## MnNbO4 in I41md
DFT (r2SCAN) results
crystal density: 5.27 g/cm^3
E_coh per atom: 6.05 eV per atom
experiment: MnNbO4 (rutile, P42/mnm): density = 5.02 g/cm³ (293 K, pycnometry)

## Ba2Mn2O5 in C2, No. 5
a study of an altermagnet's splitting in HSE06 (with r²SCAN's k-mesh correction) results
remark: from a coarse k-mesh
mean altermagnetic spin-splitting energy calculated with the HSE06 hybrid functional: 0.049 eV

## Ca2Cd3Zn in R-3m, No. 166
DFT (r2SCAN) results
crystal density: 5.63 g/cm^3
E_coh per atom: 1.79 eV per atom
total DOS at the Fermi energy: 0.48 per eV per atom

## Cs2NiO3 in C2/c, No. 15
r²SCAN+U results
calculated smallest direct band-gap energy E_g,dir: 0.84 eV

## ScAuSn in P6_3mc, No. 186
DFT (r2SCAN) results
E_f: -0.8 eV per atom

## vanadium oxymonochloride in Pmmn, No. 59
DFT (r2SCAN) results
crystal density: 3.34 g/cm^3
E_compound − E_competing phases: -12 meV per atom
E_coh per atom: 5.16 eV per atom
experiment: density = 3.44 g/cm³ (FeOCl type, 293 K, pycnometry)

## MnCuGe in F-43m, No. 216
DFT (r2SCAN) results
shear modulus: 42.5 GPa
modulus of elasticity: 112 GPa

## K3FeF6 in I4/m, No. 87
hybrid DFT (HSE06) results
HSE06 band gap reduction on ferromagnetic spin alignment: 0.06 eV
HSE06 band gap in the ferromagnetic state: 5.32 eV

## SbNH3Cl5 in P1, No. 1
optB86b-vdW results
volume per atom: 21 Å^3/atom

## nickel(II) perrhenate in C2/m, No. 12
r²SCAN+rVV10 results
volume per atom: 14 Å^3/atom

## CaFe2OS2 in Pmmn, No. 59
DFT (r2SCAN) results
largest site-resolved magnetic moment: 3.10 Bohr magnetons
saturation magnetization: 0.00 T
absolute spin polarisation at the Fermi level: 0.0 %
energetic preference for ferromagnetism over the lowest-lying alternative ordering: -62 meV per magnetic atom

## HgZn2Cl6 in P1, No. 1
r²SCAN+rVV10 results
crystal density: 3.81 g/cm^3
E_compound − E_competing phases: 33 meV per atom
E_coh per atom: 2.53 eV per atom

## GeSi7 in I-42m, No. 121
DFT (PBE) results
volume per atom: 21 Å^3/atom

## CuMn2F6 in P2_1/c, No. 14
r²SCAN+U results
largest site-resolved magnetic moment: 4.21 Bohr magnetons
saturation magnetization: 0.00 T
energetic preference for ferromagnetism over the lowest-lying alternative ordering: -39 meV per magnetic atom

## rhombohedral ferric fluoride
r²SCAN+U results
volume per atom: 13 Å^3/atom
experiment: volume = 12.98 Å³/atom (diffraction)

## Ni2MnCl6 in P-31m, No. 162
r²SCAN+rVV10 results
calculated band gap E_g: 1.9 eV

## PbSnS2 in Pmc2_1, No. 26
DFT (r2SCAN) results
compression modulus: 29 GPa

## LiGaGe2N4 in P2_1, No. 4
DFT (r2SCAN) results
total magnetic moment per atom: 0.0 μB/atom

## Rb2RaMgBr6 in Fm-3m, No. 225
hybrid DFT (HSE06) results
calculated band gap E_g: 4.9 eV

## RaSrLaI7 in C2/m, No. 12
r²SCAN+rVV10 results
volume per atom: 75 Å^3/atom

## trilead tetraoxide in P-1, No. 2
r²SCAN+rVV10 results
total magnetic moment per atom: 0.0 μB/atom

## MnCr2O5 in Cc, No. 9
r²SCAN+U results
crystal density: 5.06 g/cm^3
E_compound − E_competing phases: 28 meV per atom

## LaTiSbO in P4/nmm, No. 129
r²SCAN+rVV10 results
E_f: -2.1 eV per atom

## Gd2MnCl in P3m1, No. 156
DFT (PBE) results
crystal density: 6.16 g/cm^3
E_compound − E_competing phases: 33 meV per atom
E_coh per atom: 3.93 eV per atom
total DOS at the Fermi energy: 0.79 per eV per atom

## BaAu3 in P6_3/mmc, No. 194
DFT (PBE) results
E_f: -0.5 eV per atom

## CaFeGe in P4/nmm, No. 129
DFT (r2SCAN) results
largest site-resolved magnetic moment: 2.87 Bohr magnetons
saturation magnetization: 0.00 T
absolute spin polarisation at the Fermi level: 0.0 %
energetic preference for ferromagnetism over the lowest-lying alternative ordering: -171.6 meV per magnetic atom

## TiTc2 in I4/mmm
DFT (r2SCAN) results
volume per atom: 15 Å^3/atom

## cadmium orthovanadate in P-1, No. 2
DFT (r2SCAN) results
E_f: -2.0 eV per atom

## CaAg in P6_3/mmc, No. 194
DFT (r2SCAN) results
total magnetic moment per atom: 0.0 μB/atom

## ZrMnAs in P4/nmm, No. 129
DFT (r2SCAN) results
E_f: -0.8 eV per atom

## Lu4Pt3Sb4 in P-43m, No. 215
r²SCAN+rVV10 results
E_f: -1.2 eV per atom

## tetragonal gadolinium dicarbide
DFT (r2SCAN) results
volume per atom: 14 Å^3/atom